Computed values

Measurements on Hf3N4 (I-43d) find a = 6.701 Å (powder X-ray diffraction). According to BLYP, cubic Hf3N4 [#220] has a lattice constant a of 6.853 Å.
As measured, VMgLiO4 (Cmcm) has a = 5.628, b = 8.612, c = 6.238 Å (293 K, diffraction, on the paper's own axes). At the PBE+U level, VMgLiO4 [#63] shows a lattice constant a of 5.694 Å, a lattice constant b of 8.669 Å and a cell parameter along the c axis of 6.284 Å.
Experimentally, CdSnAs2 (I-42d) has a = 6.099, c = 11.926 Å (chalcopyrite, powder XRD). At the RPBE level, chalcopyrite CdSnAs2 [I-42d] shows a lattice constant a of 6.291 Å and a cell parameter along the c axis of 12.312 Å.
According to PBE0, MgGa2S4 [C2/c] has a lattice constant a of 12.923 Å, a lattice constant b of 22.659 Å, a cell parameter along the c axis of 6.413 Å and a unit-cell angle β of 108.37 deg.
When IrLu (Pm-3m) is measured, a = 3.33 Å (CsCl type). At the rev-vdW-DF2 level, CsCl-type IrLu shows a lattice constant a of 3.336 Å.
As measured, BiNaCs2Cl6 (Fm-3m) has a = 10.839 Å (cubic double perovskite, single crystal, 300 K, X-ray diffraction). At the optB88-vdW level, BiNaCs2Cl6 [#225] shows a lattice constant a of 10.829 Å.
Experimentally, BeSO4 (I-4) has a = 4.49, c = 6.9 Å (diffraction). According to optB86b-vdW, α-BeSO4 has a lattice constant a of 4.449 Å and a cell parameter along the c axis of 6.959 Å.
Experimentally, SbAs (R3m) has a = 4.066, c = 10.889 Å (single crystal, 295 K, single-crystal X-ray diffraction). According to DFT-r2SCAN, SbAs [R3m] has a lattice constant a of 4.065 Å and a cell parameter along the c axis of 11.190 Å.
Experiment gives TiCl2 (P-3m1) a = 3.561, c = 5.875 Å. At the r²SCAN0 level, CdI2-type TiCl2 [P-3m1] shows a lattice constant a of 3.721 Å and a cell parameter along the c axis of 6.075 Å.
Experiment gives FeCO3 (R-3c) a = 4.72, c = 15.46 Å (siderite, about 95% FeCO3). According to revPBE, siderite (FeCO3) [R-3c] has a lattice constant a of 4.762 Å and a cell parameter along the c axis of 15.821 Å.
According to optB86b-vdW, Rb4Ge(P2S6)2 [C2/c] has a lattice constant a of 12.134 Å, a lattice constant b of 7.966 Å, a cell parameter along the c axis of 23.593 Å and a unit-cell angle β of 100.00 deg.
As measured, Ru2Si3 (Pbcn) has a = 10.991, b = 8.905, c = 5.495 Å (diffraction, on the paper's own axes). At the LAK level, orthorhombic Ru2Si3 shows a lattice constant a of 11.135 Å, a lattice constant b of 8.982 Å and a cell parameter along the c axis of 5.563 Å.
Experiment gives CdCl2 (R-3m) a = 3.854, c = 17.46 Å (hexagonal). According to DFT-PBE, CdCl2 [R-3m] has a lattice constant a of 3.906 Å and a cell parameter along the c axis of 20.175 Å.
When ZnAs (Pbca) is measured, a = 5.679, b = 7.277, c = 7.559 Å (powder, X-ray diffraction, on the paper's own axes). According to DFT-r2SCAN, orthorhombic ZnAs has a lattice constant a of 5.676 Å, a lattice constant b of 7.240 Å and a cell parameter along the c axis of 7.563 Å.
As measured, TaPd3 (I4/mmm) has a = 3.89 Å (TiAl3 type (DO22)). At the revTPSS level, D022 TaPd3 [I4/mmm] shows a lattice constant a of 3.877 Å and a cell parameter along the c axis of 7.954 Å.
In experiments on SmTe (Fm-3m), a = 6.594 Å (cubic). According to BLYP, rock-salt SmTe (4f electrons in the valence) has a lattice constant a of 6.679 Å.